Calculations on orthorhombic Al2GaAs3 [Imm2] with HSE06@PBE yield a computed min. direct gap of 1.890 eV.

Calculations on an ultrathin sheet of monoclinic Pt2SnS3Se3 [Cm] (2 layers) with LDA yield a computed min. direct gap of 0.993 eV.

With HSE, we obtain for trigonal In3P2As [P3m1] a computed min. direct gap of 1.186 eV.

With GGA-PBE, we obtain for the (010) surface plane of diaspore (HAlO2) (5.7 Å film) a computed min. direct gap of 4.452 eV.

Calculations on the (100) surface plane of orthorhombic SnGeO4 [Cmmm] (9.7 Å film) with PBE+D3 yield a computed min. direct gap of 0.680 eV.

Calculations on the (100) surface of Li3Cl2I [I4/mmm] (11.6 Å film) with GGA-PBEsol yield a computed min. direct gap of 3.233 eV.

With HSE06@PBE, we obtain for the (0001) surface plane of hexagonal Si3As3N [P63/m] (3.8 Å film) a computed min. direct gap of 2.935 eV.

Calculations on the (11-20) surface plane of hexagonal ZnTe [P63mc] (8.5 Å film) with r2SCAN+D3(BJ) yield a computed min. direct gap of 2.686 eV. Experiment gives ZnTe (P63mc) an optical gap of 3.13 eV (nanostructure, 1.5 nm, (11-20) face, UV-Vis absorption).

With PBE+D3(BJ), we obtain for In2SeS [P-3m1] a computed min. direct gap of 0.550 eV.

With PBE0@PBE, we obtain for an ultrathin sheet of monoclinic PtZrS2Se2 [Pm] (1 layer) a computed min. direct gap of 2.279 eV.

With HSE06@PBE, we obtain for SnPtSSe3 [Pm] a computed min. direct gap of 0.924 eV.

With HSE06@PBE, we obtain for beta-GaSe [P63/mmc] a computed min. direct gap of 1.560 eV. In the lab, it shows a smallest direct gap of 1.97 eV (powder, diffuse reflectance).

Calculations on the (010) surface plane of monoclinic Ge2ScSbTe5 [Cm] (11.9 Å film) with HSE yield a computed min. direct gap of 1.198 eV.

Calculations on ZnTeO4 [Pnma] with revPBE yield a computed min. direct gap of 1.206 eV.

With GGA-PBEsol, we obtain for the (100) surface of SnSi3 [P2/m] (22.8 Å film, hydrogen-capped) a computed min. direct gap of 0.247 eV.

With GGA-PBEsol, we obtain for the (001) surface plane of moganite (SiO2) [C2/c] (13.7 Å film) a computed min. direct gap of 1.984 eV. In the lab, bulk SiO2 (P42/mnm) shows an optical gap of 8.75 eV (single crystal, 290 K, optical absorption threshold).